First-principles data

| crystal | symmetry | system | functional | remark | result | experiment |
|---|---|---|---|---|---|---|
| CI3F3Si | C2/m | at 3 GPa | r2SCAN+D3(BJ)+SOC | doubtful | electron band mass 0.90 m_0 | - |
| KIrS2 | P63/mmc | - | hybrid DFT (HSE06) | - | lowest zone-center optical phonon frequency (negative if imaginary) 37.70 cm-1 | - |
| TiGe | P213 | - | rMS-RPBEl | - | mean density of states in a window of roughly ±0.2 eV centred on EF 0.901 states/eV per atom | - |
| MnPd2Al | P4/mmm | - | vdW-DF2 | not the ground state; doubtful: it includes the strain energy of another functional's geometry | heat of formation -0.43 eV atom⁻¹ | - |
| Ti6C5S | C2/m | - | DFT (PBEsol) | - | heat of formation -0.97 eV atom⁻¹ | - |
| C10H10CuN2S8 | P-1 | - | r2SCAN+D3(BJ) | - | heat of formation -0.03 eV atom⁻¹ | - |
| SnSi5C6 | P-4m2 | - | HLE17 | - | electron band mass 0.33 m_0 | - |
| Cu2SiS4 | I-42m | - | PBEsol+DMFT | - | largest paramagnetic-state d-shell local moment at long times 0.041 μB; largest instantaneous d-shell magnetic moment 0.506 μB; quasiparticle mass renormalisation 1.027 | - |
| YLuSi2 | Amm2 | - | hybrid DFT (HSE06) | - | heat of formation -0.89 eV atom⁻¹ | - |
| Ga2SiGeO6 | P31m | at 12 GPa | DSH | - | computed VBM–CBM gap 6.86 eV | - |
| Ti3NbC2N2 | R3m | - | SCAN+rVV10 | - | computed VBM–CBM gap 0.00 eV | - |
| In2GaTe2S | P4mm | at 1 GPa | DFT (LDA) | - | mean density of states in a window of roughly ±0.2 eV centred on EF 0.396 states/eV per atom | - |
| Ruddlesden-Popper Sr2TiO4 | I4/mmm | - | SCAN | - | direction-averaged hole mass mh (harmonic mean) 1.497 m_0 | - |
| stannite Cu2ZnSnSe4 | - | - | PET-OMat-S (machine-learned potential) | - | volume per atom 23.9 Å³/atom | volume = 22.93 Å³/atom (diffraction) |
| YCuO3 | Pm-3m | - | DFT (r2SCAN) | - | ρ 6.317 g cm⁻³; mean nearest-neighbor separation 2.030 Å; lattice parameter a 3.749 Å; mean Y-site bond distance (CN = 12) 2.651 Å | - |
| SnPtS4 | C2/m | - | M05-2X | - | computed min. direct gap 4.596 eV | - |
| Nb2Co | P-3m1 | -3% biaxial strain in the (0001) plane | DFT (PBEsol) | - | lattice parameter a 4.266 Å; c 5.567 Å; ρ 9.263 g cm⁻³; mean nearest-neighbor separation 2.627 Å; shortest center-to-vertex distance in the Nb coordination polyhedron 2.621 Å; maximum first-shell bond length around niobium 3.151 Å | - |
| WZnAl2 | Pmm2 | - | hybrid DFT (HSE06) | - | mean density of states in a window of roughly ±0.2 eV centred on EF 0.297 states/eV per atom; mean Fermi speed 6.843 10⁵ m/s | - |
| La3RhS2 | I4/mmm | - | DFT (PBEsol) | - | lowest zone-center optical phonon frequency (negative if imaginary) 64.13 cm-1 | - |
| Sr2SnO4 | P42/ncm | +1% uniaxial strain along [001], other dimensions held | DFT (r2SCAN) | - | computed VBM–CBM gap 3.48 eV | unstrained Sr2SnO4 (Cmce): optical gap = 4.6 eV (roughly, at an unstated temperature, by optical absorption) |
| ZnGaAlSe3Te | P1 | - | N12 | - | electron band mass 0.17 m_0 | - |
| HoSCl | Pmmn | +1.5% uniaxial strain along [001] | rev-vdW-DF2 | - | maximum first-shell bond length around holmium 2.739 Å; average transverse strain -0.161 % | - |
| K2ThF6 | P-62m | - | DFT (r2SCAN) | - | elastic tensor component C33 135.6 GPa; elastic tensor component C44 17.58 GPa; Voigt-Reuss-Hill Poisson ratio ν_VRH 0.308; longitudinal sound velocity vl (polycrystalline) 3.997 km s⁻¹; transverse acoustic velocity vT in polycrystalline form 2.106 km s⁻¹; Debye temperature from elastic constants 279.3 K | - |
| bcc SF6 | Im-3m | at 6 GPa | rev-vdW-DF2 | - | volume per atom 11.4 Å³/atom | SF6 (C2/m) at ambient pressure: volume = 12.64 Å³/atom (diffraction) |